Computed values

According to r2SCAN, NaLiEr2Te4 (space group R-3m) has an enthalpy of formation of -1.54 eV per atom.
According to the Bethe-Salpeter equation (on r2SCAN's bands, from HSE06's gap), Ba2SiO6C (space group #4) (gap: HSE06) has an energy of the lowest optically active exciton (with Eg from HSE06) of 5.88 eV.
According to PBE, Ga6Ni7Ta6 (space group #115) has an enthalpy of formation of -0.32 eV per atom.
At the r2SCAN+rVV10 level, In3BrCl2 (space group Cmcm) shows an enthalpy of formation of -0.92 eV per atom.
At the r2SCAN+U level, MnCs2Br6 (space group #225) shows a cell volume per atom of 34.6 Å3/atom.
According to r2SCAN, BeLi3RbO3 (space group #65) has a net magnetic moment μ of 0.00 μB/atom.
According to r2SCAN, EuB2O4 (europium(II) metaborate) (space group #41) has a cell volume per atom of 12.2 Å3/atom. Measurements on EuB2O4 (Pbcn) find a volume of 12.34 Å³/atom (diffraction).
According to r2SCAN, U2SeS (space group #166) has an enthalpy of formation of -1.60 eV per atom.
According to r2SCANh, Mn3Li5O8 (space group #1) has an Eg (r2SCANh) of 1.62 eV and a minimum direct gap minus fundamental gap from r2SCANh of 0.21 eV.
According to HSE06, Li3Nb2S4Cl (space group R-3m) has a calculated bandgap of 1.44 eV.
According to HSE06, CuGaSe2 (CGSe) (space group #21) has a calculated bandgap of 1.23 eV. Experiment gives CuGaSe2 (chalcopyrite, I-42d) a band gap of 1.7 eV (direct).
According to r2SCAN+rVV10, NaRbO (space group #62) has a calculated bandgap of 3.15 eV.
According to an optimally tuned hybrid (PBE-based), Li2SrMgF6 (space group P1) has a tuned short-range Fock exchange fraction α of 46.6 % and a position variance ⟨r²⟩ − ⟨r⟩² of the tuning Wannier function of 0.57 Å².
According to HSE06, Yb2Zr3O8 (space group C2/m) has a calculated lowest direct bandgap of 1.21 eV.
At the r2SCAN+rVV10 level, ZnHgCs2F6 (space group #166) shows a net magnetic moment μ of 0.00 μB/atom.
At the r2SCAN level, IrLaO3 (space group #63) shows a calculated density of 10.05 g/cm3, an energy above the lowest-energy combination of other phases of 93 meV atom⁻¹ and a cohesive energy per atom of 6.12 eV per atom.